Computed values

compound & space group & system & functional & remark & result & observed \\
\hline
InSb3Se2Te4 & R3m & - & PBE+D3(BJ) & - & crystallographic density D_x 6.529 g cm⁻³; average nearest-neighbor distance ⟨d_NN⟩ 2.934 Å; a 4.191 Å; c 57.62 Å; average distance from the In site to its 3 nearest neighbors 2.740 Å & - \\
SnPb3Se2Te2 & Pm & - & SevenNet-0 (machine-learned potential) & - & E_form -0.46 eV per atom & - \\
GaAlSe3 & C2/m & - & SevenNet-0 (machine-learned potential) & - & V/N 23.1 Å³/atom & - \\
1T-TiS2 & P-3m1 & - & rev-vdW-DF2 & - & bulk modulus B 41 GPa & bulk modulus 45.9 GPa (by x-ray diffraction under pressure) \\
zinc-blende SiGe & - & - & PBE & - & ν (Hill average) 0.197; empirical-model Hv 8.487 GPa; polycrystalline longitudinal elastic wave velocity v_l 6.249 km s⁻¹; transverse acoustic velocity v_T in polycrystalline form 3.838 km s⁻¹; Debye temperature from elastic constants 450.6 K & - \\
VTa2C3 & P-3m1 & - & r²SCAN & - & E_form -0.65 eV per atom & - \\
GaAlO3 & Cm & biaxially strained by +1% in the (100) plane & PBE0@PBE & - & calculated E_g^dir 5.806 eV & GaAlO3 (alloy, R-3c): band gap 6.45 eV (film, XPS energy-loss onset) \\
Ca6N2PSb & P4/mmm & - & PBEsol & - & V/N 21.3 Å³/atom & - \\
W3MoTe8 & Pmm2 & - & GLLB-SC & doubtful & electron effective mass m* 0.46 m0 & - \\
CdSn2CuO4 & P4mm & under an applied pressure of 3 GPa & rev-vdW-DF2 & - & a 3.860 Å; c 8.107 Å; crystallographic density D_x 6.562 g cm⁻³; average nearest-neighbor distance ⟨d_NN⟩ 2.124 Å; shortest O–neighbor distance in the first coordination shell 1.950 Å; longest O bond length in the first coordination shell 2.311 Å & - \\
W2ZrN3 & P3m1 & - & PW91 & doubtful: it includes the strain energy of another functional's geometry & E_form -0.64 eV per atom & - \\
GaBPAs & R3m & - & MACE-MPA-0 (machine-learned potential) & - & E_form -0.08 eV per atom & - \\
SbAs & P2/m & - & PBEsol & - & calculated bandgap 0.00 eV & SbAs (R3m): band gap 0 eV (metallic, no gap) \\
Cd2OS & P3m1 & biaxially strained by +2.4% in the (0001) plane & optB86b-vdW & - & strain energy E_s 6.535 meV atom⁻¹; mean in-plane stress (negative in compression) 2.106 GPa & - \\
MgZnO2 & P-4m2 & - & r²SCAN & - & calculated E_g^dir 2.509 eV & MgZnO2 (alloy, P63mc): band gap 4.5 eV (film) \\
Al7Te10 & R32 & biaxially strained by -0.5% in the (10-10) plane & HSE06@PBE & doubtful: the k-points may have missed a band edge, or a crossing of bands & calculated bandgap 2.20 eV & - \\
BiSbSe2Te & - & sheet & HSE06@PBE & - & calculated bandgap 1.28 eV & - \\
Hf2ZrTiO8 & Pmm2 & under an applied pressure of 4.5 GPa & PBEsol & - & reciprocal of the direction-averaged inverse hole effective mass 1.592 m0 & - \\
B2 RuAl & Pm-3m & -1.2% uniaxial strain along [110] & PBEsol & - & DOS within ~0.2 eV of E_F 0.766 states/eV per atom; average Fermi velocity 5.745 10⁵ m/s; strain energy E_s 1.856 meV atom⁻¹; uniaxial stress (tension positive) -3.741 GPa & - \\
AgCuCoSn & F-43m & - & PBEsol & - & E_form 0.17 eV per atom & - \\
Ba2TiPbO6 & Fm-3m & -3.6% biaxial strain in the (001) plane & optB88-vdW & - & calculated E_g^dir 1.663 eV & - \\
SrPbHf2O6 & Pmm2 & - & MACE-MPA-0 (machine-learned potential) & - & G_H 69.58 GPa; Hill Young's modulus E_H 180.6 GPa; ν (Hill average) 0.297; polycrystalline longitudinal elastic wave velocity v_l 5.297 km s⁻¹; transverse acoustic velocity v_T in polycrystalline form 2.844 km s⁻¹; Debye temperature from elastic constants 388.3 K & - \\
CaNdZnTaO6 & F-43m & - & PBE & - & crystallographic density D_x 6.856 g cm⁻³; average nearest-neighbor distance ⟨d_NN⟩ 2.146 Å; a 7.991 Å; average distance from the Ca site to its 12 nearest neighbors 2.825 Å & - \\
AlGa5P6 & Cm & - & revPBE & doubtful: it includes the strain energy of another functional's geometry & E_form -0.42 eV per atom & - \\